Formula; Space group; System; measured; Method; Remark; Result
As4 Ge1 Sn5; P3m1, No. 156; -; -; DFT-r2SCAN; -; E_f -0.02 eV atom⁻¹
MoSi2-type FeAl2; I4/mmm; -; -; DFT-r2SCAN; -; "calculated density 4.81 g/cm³; decomposition energy ΔEd (compound minus competing phases) -33 meV atom⁻¹; cohesive energy of the solid 4.21 eV atom⁻¹; DOS at EF 0.01 per eV per atom"
C54 TiSi2; Fddd; -; bulk modulus = 148.9 GPa (single crystal, Hill average of Nakamura's measured elastic constants); DFT-r2SCAN; -; K0 149 GPa
F6 Lu1 Y1; P-6m2, No. 187; -; -; DFT-r2SCAN; -; cell volume per atom 11.3 Å³/atom
TlInTeSe; Cm; -; -; rev-vdW-DF2; -; net magnetization 0.00 Bohr magnetons per atom
Ag2 Ba1 Ge1 Se4; I222, No. 23; -; -; DFT-r2SCAN; -; net magnetization 0.00 Bohr magnetons per atom
Ba1 Br6 In1 Lu1; P-31c, No. 163; -; -; DFT-PBE; -; "calculated density 4.21 g/cm³; decomposition energy ΔEd (compound minus competing phases) 36 meV atom⁻¹; cohesive energy of the solid 3.54 eV atom⁻¹"
Ag3 F7 Ni2; P-1, No. 2; -; -; r²SCAN+U; -; E_f -1.68 eV atom⁻¹
Mn1 Rh2 Ti1; P4/mmm, No. 123; -; -; DFT-r2SCAN; the magnetic order is undecided; "maximum magnetic moment on an individual atom 4.07 μB; spontaneous magnetization 0.00 T; Fermi-level spin polarization magnitude 0.0 %; energy advantage of parallel spin alignment over the best alternative arrangement -3 meV per magnetic atom"
V2CAs MAX phase; -; -; -; DFT-r2SCAN; -; "modulus of rigidity (G) 130 GPa; E 324 GPa"
K1 Mn2 O6 Rh1; P6_3/mcm, No. 193; -; -; DFT-r2SCAN; -; cell volume per atom 14.0 Å³/atom
BaSrScNbO6; F-43m; -; -; DFT-HSE06; -; E_f -3.23 eV atom⁻¹
La1 Rh3 Si2; P6/mmm, No. 191; -; -; DFT-PBE; -; "calculated density 8.27 g/cm³; decomposition energy ΔEd (compound minus competing phases) 37 meV atom⁻¹; cohesive energy of the solid 6.11 eV atom⁻¹; DOS at EF 0.25 per eV per atom"
La2Co15Al2; R-3m; -; -; DFT-r2SCAN; -; cell volume per atom 13.4 Å³/atom
CeAuSb2; P4/nmm; -; -; DFT-r2SCAN; -; "calculated density 9.42 g/cm³; decomposition energy ΔEd (compound minus competing phases) 21 meV atom⁻¹; cohesive energy of the solid 3.93 eV atom⁻¹; DOS at EF 0.43 per eV per atom"
Ge1 Na2 O2 Te1; P2_1, No. 4; -; -; DFT-r2SCAN; -; net magnetization 0.00 Bohr magnetons per atom
Ca1 Mg1 Si1; Pnma, No. 62; -; -; LAK; -; E_f -0.30 eV atom⁻¹
vacancy-ordered double perovskite Cs2TeBr6; Fm-3m; -; -; DFT-r2SCAN; -; net magnetization 0.00 Bohr magnetons per atom
K35F39; P2/m; -; -; r²SCAN+rVV10; -; cell volume per atom 19.4 Å³/atom
AcCoO3; Pm-3m; double counting: following, kelvin: 600; -; PBEsol+DMFT at 600 K; -; percentage of magnetic-ion-derived states at the poorer edge of the DMFT gap Eg, reported as 0 if Eg is zero or set by a wide band 0.0 %
Au1 Cl2 Li1; R-3m, No. 166; -; -; r²SCAN+rVV10; -; "calculated density 5.55 g/cm³; decomposition energy ΔEd (compound minus competing phases) 39 meV atom⁻¹; cohesive energy of the solid 3.21 eV atom⁻¹"
Cd1 Hf1 O6 Te1; P321, No. 150; -; -; r²SCANh; -; net magnetization 0.00 Bohr magnetons per atom
RbCrCl3; Pm-3m; -; -; r²SCAN+rVV10; -; "calculated density 3.36 g/cm³; cohesive energy of the solid 3.56 eV atom⁻¹; DOS at EF 0.17 per eV per atom"
O2 Si1; P6_3/mmc, No. 194; -; O2 Si1 (phase not stated): band gap = 9.0 eV (indirect); DFT-HSE06; -; calculated E_gap 7.30 eV